First-principles data

[revPBE] In2GeSiO7 [Cm], on the lattice of Sc2GeSiO7: calculated E_gap = 2.8 eV
[PBE0@PBE] Li8GeO6 [P63cm]: calculated E_gap = 6.5 eV
[SCAN] NaLiFe2P2 [P4mm, no. 99], under biaxial strain of -1% in the (001) plane: calculated E_gap = 0.0 eV
[SCAN] SnCdO2 [P4mm, no. 99]: calculated E_gap = 0.7 eV
[DFT (LDA)] ordered Sn0.5Ge0.5O2 [Cmmm, no. 65], under biaxial strain of +1% in the (001) plane: calculated E_gap = 0.8 eV
[vdW-DF] Ta2O5 [Pmmn, no. 59]: calculated E_gap = 2.2 eV [experiment: Ta2O5 (phase not stated): band gap 3.85 eV (crystalline)]
[rVV10] ordered MoS0.75Te1.25 [Cm, no. 8], -2.4% uniaxial deformation along [010]: calculated E_gap = 0.5 eV
[rev-vdW-DF2] Sn2Ge3Te5 [C2/m], +1.5% biaxial strain in the (001) plane, other dimensions held: calculated E_gap = 0.3 eV
[HSEsol] ordered AlP0.5Sb0.5 [R3m, no. 160]: calculated E_gap = 1.0 eV
[SCAN] CePbAl2O6 [R32]: calculated E_gap = 0.5 eV
[r2SCAN+rVV10] AgCrS2 [R3m, no. 160], +2% uniaxial deformation along [0001]: calculated E_gap = 1.1 eV
[DFT (PBEsol)] Al2TaNbN4O2 [P1, no. 1], [100] axis strained by -2.4%, remaining dimensions unchanged: calculated E_gap = 2.9 eV
[HSE06@PBE] α-Ga2O3, -0.75% uniaxial deformation along [1-100]: calculated E_gap = 4.4 eV [experiment: unstrained Ga2O3 (α, corundum, R-3c): band gap 5.1 eV]
[DFT (r2SCAN)] CrNbO4 [Pmn2_1, no. 31]: calculated E_gap = 0.0 eV [experiment: CrNbO4 (alloy, P42/mnm): band gap 2.39 eV (UV-vis diffuse reflectance)]
[DFT (r2SCAN)] InS, freestanding sheet: calculated E_gap = 2.4 eV
[DFT (PBEsol)] HfZrTi2Si4 [Pm, no. 6], +3.6% biaxial (001) strain at constant perpendicular cell length: calculated E_gap = 0.0 eV
[revPBE] ordered Si0.5Ge0.5 [R-3m, no. 166]: calculated E_gap = 0.4 eV [experiment: Si0.5Ge0.5 (alloy, amorphous): optical gap 1.45 eV (film, hydrogenated a-Si,Ge:H, about 50 at.% Ge, glow discharge, Tauc plot)]
[LAK] B20 NiSi: calculated E_gap = 0.0 eV [experiment: NiSi (Pnma): band gap 0 eV (a metal, no gap)]
[SCAN] ordered Ga0.5Al0.5N [P3m1, no. 156]: calculated E_gap = 3.5 eV
[PBE0@PBE] In2GaAlO6 [Cm], +2% biaxial strain in the (001) plane: calculated E_gap = 3.7 eV
[DFT (PBE)] Cd2SeTe [P3m1], -1.5% biaxial strain in the (0001) plane (remark: doubtful: the gap is so narrow that the bands may be crossed or inverted): calculated E_gap = 0.1 eV
[DFT (PBE)] Ga3AlSb3As [Amm2], +2.4% biaxial strain in the (001) plane: calculated E_gap = 0.0 eV
[DFT (PBEsol)] PtPd2Co3Si3 [Amm2]: calculated E_gap = 0.0 eV
[DFT (PBEsol)] RbMnTe2 [I-4m2, no. 119], under biaxial strain of +1.5% in the (001) plane: calculated E_gap = 0.0 eV